First-principles data

revPBE+D3 run on delafossite copper(I) ferrite (space group R3̄m, no. 166) finished: spin magnetic moment of Fe = 3.60 Bohr magnetons [experimental value: ordered moment 4.4 μB (for Fe, by neutron diffraction)]
hybrid DFT (HSE06) run on orthorhombic Eu₃Sb₄S₉ (space group Pnma, no. 62), single point on the r2SCAN geometry finished: calculated smallest direct band-gap energy Eg,dir = 0.49 eV